Calculated properties

crystal & space group & system & method & remark & result & measured \\
\hline
CuHgSeI & Pbam & - & r2SCAN+rVV10 & - & G 13 GPa; modulus of elasticity 34 GPa & - \\
RbPrO$_2$ & R$\bar{3}$m & - & r2SCAN meta-GGA & 4f moments left out & magnetic moment 0.0 Bohr magnetons per atom & - \\
Cu$_2$V$_2$O$_7$ & P$\bar{1}$ & - & r2SCAN+U & - & E$_f$ -1.8 eV/atom & - \\
Ti$_5$Si$_3$ & P6$_3$/mcm & - & r2SCAN, from the optical spectrum & - & free-carrier plasma energy 2.55 eV & - \\
CdGeAsP & I212121 & - & r2SCAN meta-GGA & - & incompressibility 67 GPa & - \\
CdInSbTe & Pmn2$_1$ & temperature: 300 & HSE06 hybrid DFT & - & κ$_L$,c (300 K, BTE, HSE06) 5.74 W m-1 K-1 & - \\
orthorhombic GeS2 & Fdd2 & - & r2SCAN+rVV10 & - & volume 25 A^3/atom & volume = 24.82 Å³/atom (diffraction) \\
BiAsS$_3$ & Pnma & - & HSE06 hybrid DFT & - & calculated band gap E$_g$ 1.2 eV & - \\
Hf$_4$NiBi$_2$ & I4/mcm & - & r2SCAN meta-GGA & - & G 45 GPa; modulus of elasticity 115 GPa & - \\
Ba4GaTaO8 & Cmmm & - & HSE06 hybrid DFT & - & volume 16 A^3/atom & - \\
LaGaBiSb & C2221 & - & r2SCAN, from the optical spectrum & - & free-carrier plasma energy 3.35 eV & - \\
Fe$_5$O(PO$_4$)$_3$ & P2$_1$/m & - & r2SCAN+U with the gap of HSE06, with independent particles & - & extinction coefficient k of the film at 193 nm 0.28; optical constant n of the film at a wavelength of 193 nm 1.91 & - \\
Ba$_5$OS$_4$ & I4 & - & r2SCAN's bands fitted to HSE06's (with spin-orbit coupling) & - & input bandgap (HSE06+SOC) 3.19 eV & - \\
Pt5AgP & P4/mmm & - & r2SCAN meta-GGA & - & calculated band gap E$_g$ 0.0 eV & - \\
NbMn$_3$Ni$_{12}$ & P4/mmm & - & r2SCAN meta-GGA & - & density ρ 8.74 g/cm3; energy relative to competing phases 12 meV atom⁻¹; crystal binding energy relative to isolated atoms 4.71 eV/atom; total DOS at the Fermi energy 0.52 per eV per atom & - \\
MgHfO$_3$ & R3c & - & DD-RSH-CAM with spin-orbit coupling & - & calculated band gap E$_g$ 8.3 eV & - \\